MoAs$_{2}$ (C2/m, No. 12), initial structure: C2/m
functional: r2SCAN
N(E) within ~0.2 eV of E$_{F}$: 0.327 states/eV per atom
polycrystalline shear modulus in the Voigt-Reuss-Hill approximation: 95.18 GPa
E$_{Hill}$: 235.8 GPa
Poisson's ratio (Voigt–Reuss–Hill average): 0.239
speed of sound (longitudinal, polycrystalline): 5.883 km/s
v$_{t}$ (polycrystal): 3.446 km/s

NaLiMgS$_{2}$ (I-4m2, No. 119)
functional: TASK
hole conductivity effective mass (directional harmonic mean): 1.016 m0

CaNiSi (P4/nmm, No. 129)
functional: PET-OMat-S (machine-learned potential)
polycrystalline shear modulus in the Voigt-Reuss-Hill approximation: 32.47 GPa
E$_{Hill}$: 82.14 GPa
elastic modulus C$_{11}$: 129.2 GPa
elastic modulus C$_{12}$: 17.65 GPa
elastic modulus C$_{13}$: 44.50 GPa
elastic modulus C$_{33}$: 65.64 GPa

KLaSn2O6 (Imm2)
functional: HSE06
atomic volume: 13.3 Å³/atom

L21 NbCo$_{2}$Al, +4.5% shear, axes [001] and [110]
functional: PET-OMat-S (machine-learned potential)
remark: without LO-TO splitting
highest phonon wavenumber at q = 0 (without LO–TO splitting): 327 1/cm

ZnCd$_{2}$C$_{3}$N$_{6}$ (C2/m, No. 12), under biaxial strain of -1% in the (010) plane
functional: r2SCAN+D3(BJ)-ATM
atomic volume: 12.1 Å³/atom

ZrV2CuN (P4/mmm)
functional: HSE06
formation energy per atom: -0.59 eV/atom

BeZn$_{3}$S$_{4}$ (I-42m, No. 121)
functional: PBEsol
remark: without LO-TO splitting
highest phonon wavenumber at q = 0 (without LO–TO splitting): 535 1/cm

YGaH6 (R-3m), +1% biaxial strain in the (0001) plane
functional: HSE06
lowest zone-center optical phonon frequency (negative if imaginary): -573.1 1/cm

TaMoCo2 (Cmmm)
functional: MACE-MPA-0 (machine-learned potential)
atomic volume: 13.6 Å³/atom

ordered CdS$_{0.75}$Te$_{0.25}$ (Cm, No. 8), -1% [100] uniaxial strain
functional: PBEsol
atomic volume: 26.8 Å³/atom

HfCuNi3Zn (R3m)
functional: HSE06
N(E) within ~0.2 eV of E$_{F}$: 0.455 states/eV per atom

Mg$_{3}$NCl$_{2}$I (Pm, No. 6)
functional: r2SCAN+rVV10
lowest zone-center optical phonon frequency (negative if imaginary): 62.60 1/cm

zinc blende AlP (F-43m, No. 216), under biaxial strain of -0.8% in the (111) plane
functional: r2SCANh
theoretical direct band gap: 4.500 eV
observed: unstrained AlP (F-43m): smallest direct gap 3.62 eV (experimental value from Madelung's handbook)

Ti5Ru (P4/mmm)
functional: r2SCAN
N(E) within ~0.2 eV of E$_{F}$: 1.276 states/eV per atom

ZrHf$_{2}$SSe$_{5}$ (P3m1, No. 156), at 1.5 GPa
functional: rVV10
remark: without LO-TO splitting
highest phonon wavenumber at q = 0 (without LO–TO splitting): 307 1/cm

ScTlSnBr$_{6}$ (P312, No. 149), uniaxial strain ∥ [1-100]: +1.5%, transverse dimensions constant
functional: SCAN0
theoretical band-gap energy: 4.52 eV

Pt$_{2}$Al$_{3}$ (I4/mmm, No. 139)
functional: PBEsol
lowest zone-center optical phonon frequency (negative if imaginary): 79.88 1/cm

MgS (P63mc)
functional: r2SCAN
crystallographic density D$_{x}$: 2.062 g/cm3
mean nearest-neighbor separation: 2.451 Å
lattice parameter a: 4.009 Å
lattice parameter c: 26.08 Å
average of the 4 shortest interatomic distances from the Mg site: 2.452 Å
observed: MgS (cubic, Fm-3m): density 2.68 g/cm³ (theoretical density)

MgCd$_{2}$STe$_{2}$ (I-4m2, No. 119)
functional: rSCAN
electron effective mass: 0.16 m0

Sc$_{3}$Al$_{3}$PNO$_{6}$ (Cm, No. 8)
functional: HSE06
remark: doubtful: it includes the strain energy of another functional's geometry
Sc$_{3}$Al$_{3}$N$_{2}$O$_{6}$–Sc$_{3}$Al$_{3}$P$_{2}$O$_{6}$ mixing energy (C2/m endmembers as reference): 24.67 meV/atom

B2 RhAl (Pm-3m)
functional: TPSS
formation energy per atom: -1.09 eV/atom
observed: formation enthalpy -212.7 kJ/mol, or -1.102 eV/atom (powder, direct synthesis calorimetry)

RbTlIn$_{2}$Cl$_{4}$ (P2/m, No. 10), under biaxial strain of +2.4% in the (010) plane
functional: PBEsol
remark: without LO-TO splitting
highest phonon wavenumber at q = 0 (without LO–TO splitting): 150 1/cm

Na$_{3}$Ag$_{3}$Sb$_{2}$ (R-3m, No. 166), +1% [0001] uniaxial strain
functional: PBEsol
atomic volume: 25.1 Å³/atom

SrNiGeN (P4/nmm, No. 129)
functional: OFR2
remark: doubtful: it includes the strain energy of another functional's geometry
formation energy per atom: -0.68 eV/atom

CuHgAl$_{4}$ (P4/mmm, No. 123)
functional: r2SCAN+SOC
N(E) within ~0.4 eV of E$_{F}$: 0.258 states/eV per atom

AgH4MoNO4 (I-4)
functional: rMGGAC
electron effective mass: 0.90 m0

hcp Na
functional: r2SCAN
atomic volume: 37.7 Å³/atom
observed: volume 37.81 Å³/atom (5 K, diffraction)

B$_{2}$NP (R3m, No. 160), under biaxial strain of +1.5% in the (0001) plane
functional: HISS
theoretical band-gap energy: 1.71 eV

In2SbGaAlAs5 (Cm)
functional: HSE06
theoretical band-gap energy: 0.67 eV

AuGaS$_{2}$ (R-3m, No. 166)
functional: WC
theoretical band-gap energy: 0.61 eV

LiCu$_{3}$TiTe$_{4}$ (P-43m, No. 215), under biaxial strain of +4.5% in the (111) plane
functional: PBEsol
remark: without LO-TO splitting
highest phonon wavenumber at q = 0 (without LO–TO splitting): 314 1/cm